Computed values

Y2CuGeBi [P63/mmc], (11-28) surface by r²SCAN -> surface energy 1.1 J/m2
(001)-oriented La3Pt4Al7 surface [C2/m, No. 12] by r²SCAN+rVV10 -> surface energy 1.4 J/m2
chalcopyrite magnesium silicon phosphide [I-42d, No. 122] by r²SCAN -> volume 21 Å³/atom [observed: volume 20.65 Å³/atom (diffraction)]
TiPtZn2 [Cmcm], (010) surface by r²SCAN -> surface energy 1.2 J/m2
Ba4SrSn11O16 [Pm, No. 6] by r²SCANh -> magnetic moment 0.0 μB/atom
Be2GeSiAs4 [I-4, No. 82] by r²SCAN -> volume 19 Å³/atom
(10-1)-oriented Sn15SiH64 surface [P1, No. 1] by r²SCAN+rVV10 -> surface energy 0.1 J/m2
MnV2O5 [Cmcm, No. 63] by r²SCAN+U+rVV10 -> density 3.77 g/cm³, energy above competing phases 35 meV/atom
tungsten [Im-3m, No. 229], dilute limit of Cu doping by r²SCAN -> heat of solution of Cu 1.58 eV, heat of solution of Cu at saturation 1.58 eV, change of volume by one atom of Cu -3.0 Å³, excess of the heat at saturation over that from the element 0.00 eV
Ca4V2O9 [P-3c1, No. 165] by r²SCAN -> formation energy -3.0 eV/atom
(001)-oriented ZrMoN surface [P4/nmm, No. 129] by RPBE (remark: on (001), O next to Zr, H to N and Zr) -> barrier to splitting gaseous H2O in RPBE 0.07 eV, barrier to splitting adsorbed H2O in RPBE 0.38 eV, transition-state energy for splitting H2O in RPBE 0.07 eV
Ir3Si2 [P-3m1, No. 164] by r²SCAN -> density 14.89 g/cm³, energy above competing phases -66 meV/atom, cohesive energy 6.82 eV/atom, states at Fermi level 0.20 per eV per atom [observed: Ir3Si2 (hexagonal, P63/mmc): density 15.22 g/cm³]
CuCd2GaS4 [Pmn21], neutral Cu vacancy, Cu-rich by r²SCAN -> formation energy 0.8 eV
Mg8Hg8Si16SbAs31 [P1, No. 1] by r²SCANh -> volume 24 Å³/atom
In12V3SbO28 [P1, No. 1], spin-unpolarized by r²SCAN -> volume 12 Å³/atom
Y12Cu5Sb [Immm] by GGA-PBEsol -> mean energy of a set of vacancies 1.36 eV
LiCu7 [Fm-3m] by r²SCAN -> bulk modulus 136 GPa
TbRhSn [P-62m, No. 189] by r²SCAN (remark: 4f levels left out) -> calculated band gap 0.0 eV
dicobalt silicide [Pnma, No. 62] by r²SCAN -> shear modulus 117 GPa, Young's modulus 302 GPa [observed: Young's modulus 150 GPa]
Tl7AgS8O24F8 [Cm] by HSE -> calculated band gap 6.0 eV
(101)-oriented Ti4CoN2 surface [C2/m, No. 12] by r²SCAN+rVV10 -> work function 3.4 eV
MgCdGe2P4 [I-4, No. 82] by r²SCAN+rVV10 -> magnetic moment 0.0 μB/atom
Mg26SnSe27 [Fm-3m, No. 225] by B3LYP -> magnetic moment 0.0 μB/atom
(10-14)-oriented LuHfN2 surface [R-3m, No. 166] by r²SCAN -> work function 1.7 eV
(0001)-oriented MnFeGe surface [P-3m1, No. 164] by r²SCAN -> work function 3.7 eV
(1-10)-oriented ZnGa3ON3 surface [P1, No. 1] by r²SCAN -> surface energy 1.4 J/m2
BaGa(BO3)F2 [P63/m, No. 176], N substitutional on O (N_{O}) by the study of a defect (r²SCAN, along one configuration coordinate) -> defect's Huang-Rhys factor 18.8, room-temperature width of the acceptor's emission band 0.851 eV
Pb5Bi4 [C2/m], (010) surface by r²SCAN+rVV10 -> surface energy 0.4 J/m2
3R-YCuO2 by HSE -> calculated least direct gap 4.02 eV
CaTi2O5 [Pbam] by r²SCAN -> volume 12 Å³/atom
KCo2Se3 [P21/m, No. 11] by r²SCAN -> magnetic moment 0.0 μB/atom
Ba2SrTeO6 [R-3, No. 148] by TASK -> calculated excess of the least direct gap over the band gap in TASK 0.10 eV